First-principles data

Formula; Symmetry; System; Method; Remark; Result; measured
AuBiF4; #65; -; r2SCAN meta-GGA; doubtful; directionally averaged hole effective mass (harmonic mean) 2.859 m₀; -
MgVPI; #123; -; GGA-PBEsol; -; largest local spin magnetic moment μ_spin 2.571 μB; -
ZrSiO4; Imm2; -; GGA-PBE; -; average volume per atom 24.3 Å³/atom; ZrSiO4 (I41/amd): volume = 10.86 Å³/atom (diffraction)
HfPtS2Se2; #6; -; PBE+D3(BJ); without LO-TO splitting; top zone-centre optical mode 327 cm⁻¹; -
Li2ScVRh4; #166; -; PET-OMat-S (machine-learned potential); -; lowest optical-branch frequency at the BZ center (negative for an imaginary mode) 98.27 cm⁻¹; -
MoVS4; #187; -; DFT-LDA; doubtful; average volume per atom 16.4 Å³/atom; -
CaTaO3; #221; uniaxial strain ε = +0.75% along [110]; SevenNet-l3i5 (machine-learned potential); -; average volume per atom 13.0 Å³/atom; -
Pt2PdSi; #11; -; GGA-PBEsol; -; "ρ 13.82 g/cm3; average nearest-neighbor distance ⟨dNN⟩ 2.458 Å; a 5.460 Å; unit-cell parameter b 3.473 Å; cell length c 6.652 Å; β angle of the conventional unit cell 91.33 °"; -
NbSiC2; #186; -; PET-MAD-S 1.6 (machine-learned potential); -; elastic stiffness constant C44 66.29 GPa; -
Pt4B3; #15; -; r2SCAN meta-GGA; doubtful: it includes the strain energy of another functional's geometry; ΔHf -0.06 eV per atom; -
BaMoO2S; #123; -; MACE-MPA-0 (machine-learned potential); -; "shear modulus (VRH average) 47.39 GPa; VRH-averaged elastic modulus E 120.8 GPa; elastic stiffness constant C11 192.4 GPa; elastic stiffness constant C12 126.9 GPa; elastic stiffness constant C13 29.05 GPa; elastic stiffness constant C33 118.4 GPa"; -
orthorhombic WTe2; -; uniaxial strain ε = +1% along [010]; PBE+D3(BJ); -; average volume per atom 24.8 Å³/atom; -
CsBrF; #139; (001)-plane biaxial strain: +0.75%; GGA-PBEsol; -; strain perpendicular to the (001) plane -0.335 %; -
SiGe7; #25; (001) plane strained biaxially by +1%, remaining dimensions unchanged; MACE-MPA-0 (machine-learned potential); -; "strain energy 2.694 meV atom⁻¹; mean in-plane normal stress in the tension-positive convention 1.813 GPa"; -
HfSnS2Se2; #156; (0001)-plane biaxial strain: +1.5%; GW (G₀W₀@PBE); -; calculated band gap Eg 1.24 eV; -
BaSrNb2O6; #123; constrained to the BaSrRu2O6 lattice; RPBE; doubtful; density of states within about 0.2 eV of the Fermi energy 0.238 states/eV per atom; -
Ni3Fe; I4/mmm; -; GGA-PBEsol; -; average volume per atom 10.6 Å³/atom; Ni3Fe (Pm-3m): volume = 11.14 Å³/atom (diffraction)
ZrNb4C2N3; #160; -; GGA-PBEsol; -; average volume per atom 11.0 Å³/atom; -
Tl12NFBr8; #83; -; SevenNet-l3i5 (machine-learned potential); -; lowest optical-branch frequency at the BZ center (negative for an imaginary mode) -36.71 cm⁻¹; -
Ga3AlAs4; #25; uniaxial strain ε = +3% along [100]; PET-OMAD-S (machine-learned potential); -; average volume per atom 23.1 Å³/atom; -
K3NaTe2O6; P-3; -2.4% biaxial strain in the (0001) plane; optB86b-vdW; -; effective mass of electrons 1.17 m₀; -
In2GaPSb2; #119; uniaxial strain ε = -1% along [001]; PET-OMAD-S (machine-learned potential); -; average volume per atom 29.2 Å³/atom; -
Nb4S3Se4Te; #156; -; optB88-vdW; -; calculated band gap Eg 0.00 eV; -
Y2O2Se; #164; uniaxial strain ε = +1% along [0001]; LAK; -; average volume per atom 17.9 Å³/atom; -